Compound & Space group & Case & Functional & Remark & Result & expt. \\
\hline
yttrium boride (YB$_{4}$) & P4/mbm & (100) slab, thickness t = 3.5 Å & DFT (r2SCAN) & doubtful: it includes the strain energy of another functional's geometry & surface energy 2.08 J m⁻² & - \\
Lu(10$\bar{1}$0) slab & P6$_{3}$/mmc & thickness t = 9.1 Å & DFT (PBE) & - & workfunction 3.45 eV & Lu (P63/mmc): work function 3.3 eV (experimental value quoted from Michaelson's 1977 compilation) \\
As1 Cl1 O4 Y4 & P2/m & O-site N ($\mathrm{N_{O}}$) (site 1 of 2), doped with 25% nitrogen & DFT (r2SCAN) & doubtful: the moment doesn't fit the electron count, so bands are partly filled on this k-mesh & net μ$_{spin}$ per cell 0.667 μB; maximum local spin moment 0.238 μB & - \\
Cd8 S7 Se1 Te4 Zn4 & P1 & - & DFT (PBEsol) & - & average bond length from S to its 4 closest atoms 2.482 Å & - \\
NbMo$_{2}$ intermetallic & P$\bar{3}$m1 & (0001) slab, thickness t = 11.2 Å & DFT (PBE) & - & ⟨d$_{NN}$⟩ 2.648 Å; distance between the top and bottom atomic planes of the slab 9.670 Å; minimum interatomic distance 2.478 Å & - \\
indium aluminum phosphide (In$_{5}$Al$_{2}$P$_{7}$) & R3m & neutral O interstitial ($\mathrm{O_{i}}$), supercell size: 42 atoms, reference: pure elements & r²SCAN+D3(BJ)-ATM & doubtful: it includes the strain energy of another functional's geometry & E$_{f}$ -2.52 eV & - \\
CoNi2Si6 & Immm & neutral Si vacancy (next to 2 Co and 2 Ni), 36-atom cell & DFT (r2SCAN) & - & electronic density of states near the Fermi level (within about 0.4 eV) 0.200 states/eV per atom & - \\
Cd1 Hg1 S1 Te1(11$\bar{2}$0) slab & R3m & thickness t = 8.7 Å & DFT (PBE) & - & valence band maximum below the vacuum level 5.34 eV & - \\
spinel CdCr$_{2}$O$_{4}$ & - & Cd-site Ga ($\mathrm{Ga_{Cd}}$), 1 out of 4 & DFT (r2SCAN) & - & net μ$_{spin}$ per cell 24.96 μB; maximum local spin moment 3.013 μB & - \\
CoPt intermetallic & Pmma & - & MACE-MPA-0 (machine-learned potential) & - & volume per atom 13.5 Å^3/atom & CoPt (P4/mmm): volume 13.34 Å³/atom (diffraction) \\
Al$_{2}$Cu intermetallic & P$\bar{3}$m1 & Al-site Sn ($\mathrm{Sn_{Al}}$), 1 out of 18 & DFT (LDA) & - & electronic density of states near the Fermi level (within about 0.4 eV) 0.264 states/eV per atom & - \\
Ge3 Si2 Sn1(11$\bar{2}$0) slab & P3m1 & 8.1 Å slab, dangling bonds saturated with H & DFT (r2SCAN) & - & calculated min. direct gap 1.410 eV & - \\
alpha-Al & - & - & DFT (r2SCAN) & - & electronic density of states near the Fermi level (within about 0.2 eV) 0.367 states/eV per atom & - \\
Re1 S3 Te1 V1 & Pmn2$_{1}$ & - & PBE+D3(BJ) & - & volume per atom 18.2 Å^3/atom & - \\
zinc selenide (ZnSe) & - & (10$\bar{1}$0) surface slab, ca. 14 Å thick, outermost selenium exchanged for sulfur & HSE06@PBE & - & valence band maximum below the vacuum level 6.46 eV & - \\
Ge2 Se3 Sn2 Te1 & - & atomically thin sheet & DFT (PBE) & - & mixing energy relative to isostructural SnGeSe$_{2}$ and SnGeTe$_{2}$ sheets 26.27 meV/atom & - \\
yttrium niobium oxide (YNbO$_{4}$) & P2$_{1}$ & (100) slab, thickness t = 10.2 Å & rSCAN & doubtful: it includes the strain energy of another functional's geometry & surface energy 1.18 J m⁻² & - \\
tetragonal SnP(100) slab & - & thickness t = 11.5 Å & RPBE & - & electronic density of states near the Fermi level (within about 0.2 eV) 0.263 states/eV per atom & - \\
Ge1 Se4 Sn1 & P$\bar{3}$m1 & - & DFT (LDA) & doubtful & electronic density of states near the Fermi level (within about 0.4 eV) 0.257 states/eV per atom & - \\
Al10As2Sb3P5 & Pm & - & DFT (PBEsol) & - & hole eff. mass (directional harmonic avg.) 0.289 mₑ; enthalpy of mixing ΔH$_{mix}$ from the R3m end members Al$_{5}$AsSb$_{4}$ and Al$_{5}$AsP$_{4}$ 37.41 meV/atom & - \\
S1 Sb2 Se1 Te1 & R3m & atomically thin sheet, 3-layer stack & HSE03 & - & calculated min. direct gap 0.566 eV & - \\
nickel molybdenum phosphide (NiMoP$_{2}$) & P6$_{3}$/mmc & - & DFT (PBE) & - & electronic density of states near the Fermi level (within about 0.2 eV) 0.309 states/eV per atom & - \\
Ge3 Sn1 Te4(010) slab & Cm & thickness t = 6.3 Å & MS2 & - & electron affinity χ 4.37 eV & - \\
As1 B1 In1 P1 & P3m1 & - & DFT (PBEsol) & - & electronic density of states near the Fermi level (within about 0.2 eV) 0.081 states/eV per atom & - \\
scandium indium aluminum nitride (Sc$_{2}$InAl$_{2}$N$_{5}$) & C2/m & - & DFT (PBEsol) & - & volume per atom 10.4 Å^3/atom & - \\
cubic K$_{2}$SiF$_{6}$(110) slab & Fm$\bar{3}$m & thickness t = 8.6 Å & r²SCAN+D4 & doubtful: it includes the strain energy of another functional's geometry & surface energy 0.28 J m⁻² & - \\
β-Si$_{3}$N$_{4}$ & - & neutral Si-site vacancy ($\mathrm{V_{Si}}$), 28-atom cell, N-rich growth conditions & DFT (PBE) & - & E$_{f}$ 8.73 eV & - \\
As1 Ge2 P1 & - & atomically thin sheet & DFT (PBE) & doubtful & valence band maximum below the vacuum level 5.35 eV & - \\
CdZnTe2 & P3m1 & (11-20) surface, 9.0 Å film & PBE+D3 & - & electron affinity χ 3.62 eV & - \\
Hf2 S3 Se3 Zr1 & Cm & atomically thin sheet, 3-layer stack & DFT (LDA) & - & valence band maximum below the vacuum level 5.87 eV & - \\
Cd1 Cl3 I1 Rb2 & Immm & - & DFT (PBE) & - & heat of formation -1.52 eV atom⁻¹ & - \\
Bi2 Ge1 Te4 & R$\bar{3}$m & atomically thin sheet, 1L & DFT (LDA) & - & cleavage energy 0.28 J m⁻² & - \\